First-principles data

Crystal	Space group	Case	Method	Remark	Result	expt.
Tl2SnSeTe	P21/m	on the lattice of K2SnSeTe	r2SCAN meta-GGA	-	calculated VBM–CBM gap 0.70 eV	-
α-N	Pa-3	-3.6% strain applied along the [110] axis	rVV10	-	calculated Eg (direct) 7.001 eV	N2 (Pa-3): optical gap 8.5 eV (film, 6 K, VUV absorption)
TiVCo4	F-43m	-	MACE-MPA-0 (machine-learned potential)	without LO-TO splitting	highest phonon wavenumber at q = 0 (without LO–TO splitting) 366 cm⁻¹	-
Fe4Al3Ge	P4/mmm	-	GGA-PBEsol	-	elastic stiffness coefficient c13 141.7 GPa; elastic stiffness coefficient c33 306.6 GPa; elastic stiffness coefficient c44 141.7 GPa; highest spin magnetic moment among all atomic sites 0.700 μB; VRH Poisson's ratio 0.258; longitudinal wave velocity of the polycrystalline aggregate 7.175 km/s	-